Simulation summary

| compound | space group | theory | average volume per atom [Å³/atom] | experiment |
|---|---|---|---|---|
| AlN | F4̄3m, No. 216 | MEAM (force field) | 10.4 | AlN (P63mc): volume 10.43 Å³/atom (diffraction) |